Computed values

HSE06 hybrid DFT gives $\mathrm{Zr_{La}}$ in NaLa$_2$FeO$_6$ (No. 148) (1/6 substitution) (remark: doubtful) a computed largest spacing between adjacent energy levels near the Fermi level of 1.189 eV. HSE06 hybrid DFT gives SbPS$_4$ (No. 20) a computed largest spacing between adjacent energy levels near the Fermi level of 2.780 eV and a computed HOMO-LUMO gap of 2.780 eV. DFT-LDA predicts that RbBe$_4$As$_3$ (No. 123) has a computed largest spacing between adjacent energy levels near the Fermi level of 0.406 eV and a computed HOMO-LUMO gap of 0.406 eV. HISS+SOC predicts that Ni substituting for S (site 3 of 3) in HfS3 (P21/m) (16.7% Ni) has a computed largest spacing between adjacent energy levels near the Fermi level of 0.994 eV and a computed HOMO-LUMO gap of 0.994 eV. When undoped HfS3 (ZrSe3 type, P21/m) is measured, the optical gap is 2.8 eV (optical absorption). HSE06 hybrid DFT gives Pb$_2$Cd$_2$S$_3$Te (No. 1) a computed largest spacing between adjacent energy levels near the Fermi level of 1.160 eV and a computed HOMO-LUMO gap of 1.160 eV. HSE06 hybrid DFT gives GaAlBP$_3$ (No. 156) a computed largest spacing between adjacent energy levels near the Fermi level of 1.310 eV and a computed HOMO-LUMO gap of 1.310 eV. HSE06 hybrid DFT predicts that $\mathrm{Zn_{Cu}}$ in Be$_2$CuGaTe$_4$ (No. 121) (1/4 substitution) has a computed largest spacing between adjacent energy levels near the Fermi level of 1.407 eV and a computed HOMO-LUMO gap of 0.000 eV. HSE06 hybrid DFT gives Cl substituting for S in Cs2SeS2 (Cmc21) (1 in 12) a computed largest spacing between adjacent energy levels near the Fermi level of 1.168 eV, a computed HOMO-LUMO gap of 1.168 eV, a net spin magnetic moment per cell of 1 μB and a largest local magnetic moment (spin contribution) of 0.283 μB. HSE06 hybrid DFT predicts that KCu$_2$NbSe$_4$ (No. 6) has a computed largest spacing between adjacent energy levels near the Fermi level of 2.340 eV and a computed HOMO-LUMO gap of 2.340 eV. r²SCAN+SOC predicts that Ga$_2$STe$_2$ (No. 44) has a computed largest spacing between adjacent energy levels near the Fermi level of 1.697 eV and a computed HOMO-LUMO gap of 1.697 eV. r2SCAN meta-GGA gives YCuS2 (P212121) a computed largest spacing between adjacent energy levels near the Fermi level of 1.338 eV and a computed HOMO-LUMO gap of 1.338 eV. DFT-LDA predicts that KBiSSe (No. 160) has a computed largest spacing between adjacent energy levels near the Fermi level of 1.096 eV and a computed HOMO-LUMO gap of 1.096 eV. HSE06 hybrid DFT gives stannite-type Cu$_2$CoGeS$_4$ (remark: not the ground state) a computed largest spacing between adjacent energy levels near the Fermi level of 1.560 eV, a computed HOMO-LUMO gap of 1.560 eV and a largest local magnetic moment (spin contribution) of 2.569 μB. DFT (PBEsol) predicts that Ga4Al4NP7 (Cm) has a computed largest spacing between adjacent energy levels near the Fermi level of 0.239 eV and a computed HOMO-LUMO gap of 0.239 eV. HSE06+D3 gives $\mathrm{Lu_{Bi}}$ in tetradymite-type Bi$_2$Se$_2$Te (12.5% Lu doping) a computed largest spacing between adjacent energy levels near the Fermi level of 1.522 eV and a computed HOMO-LUMO gap of 1.522 eV. As measured, undoped Bi2Se2Te (alloy, R-3m) has a band gap of 0.25 eV (ARPES at 10-80 K). HSEsol gives manganese tungstate (No. 63) (remark: not the ground state) a computed largest spacing between adjacent energy levels near the Fermi level of 3.950 eV, a computed HOMO-LUMO gap of 3.950 eV and a largest local magnetic moment (spin contribution) of 4.396 μB. When MnWO4 (P2/c) is measured, the ordered moment is 4.6 μB (for Mn, at a low temperature, by neutron powder diffraction, on a polycrystal). DFT (PBEsol) predicts that $\mathrm{Ge_{B}}$ (site 2 of 2) in SrB$_4$O$_7$ (No. 31) (1/16 substitution) (remark: doubtful: the cell isn't fully relaxed) has a computed largest spacing between adjacent energy levels near the Fermi level of 3.041 eV and a computed HOMO-LUMO gap of 0.724 eV. When undoped SrB4O7 (orthorhombic Pmn21) is measured, the optical gap is 10.33 eV (optical absorption edge). evGW0@r²SCAN predicts that $\mathrm{C_{O}}$ in Mg$_2$GeO$_4$ (No. 227) (1/32 substitution) has a computed largest spacing between adjacent energy levels near the Fermi level of 4.845 eV and a computed HOMO-LUMO gap of 4.845 eV. Experiment gives Mg2GeO4 (spinel, Fd-3m) an optical gap of 5.1 eV (film, spectroscopic ellipsometry). HSE06 hybrid DFT gives In$_3$Ga$_5$P$_8$ (No. 25) a computed largest spacing between adjacent energy levels near the Fermi level of 1.966 eV and a computed HOMO-LUMO gap of 1.966 eV. DD-r²SCANH predicts that a neutral O vacancy (site 1 of 3) in Cs3ReO5 (Cmcm) (36-atom cell) has a computed largest spacing between adjacent energy levels near the Fermi level of 3.782 eV and a computed HOMO-LUMO gap of 3.782 eV. HSE06+D3(BJ) predicts that I substituting for S (site 3 of 3) in Mo2S3Se (P-6m2) (1 in 18) has a computed largest spacing between adjacent energy levels near the Fermi level of 0.787 eV and a computed HOMO-LUMO gap of 0.000 eV. When Mo2S3Se (alloy, P63/mmc) is measured, the optical gap is 1.79 eV (1 layer, photoluminescence). mTASK predicts that In$_3$Ga$_2$P$_2$As$_3$ (No. 8) has a computed largest spacing between adjacent energy levels near the Fermi level of 1.256 eV and a computed HOMO-LUMO gap of 1.256 eV. CAM-B3LYP predicts that $\mathrm{Nb_{Ge}}$ in MgGeO$_3$ ilmenite (1/8 substitution) (remark: doubtful) has a computed largest spacing between adjacent energy levels near the Fermi level of 5.081 eV. Measurements on undoped MgGeO3 (Pbca) find an optical gap of 5.68 eV (polycrystal, 295 K, diffuse reflectance). HSE06 hybrid DFT predicts that In$_3$Al$_3$PAs$_5$ (No. 6) has a computed largest spacing between adjacent energy levels near the Fermi level of 1.433 eV and a computed HOMO-LUMO gap of 1.433 eV.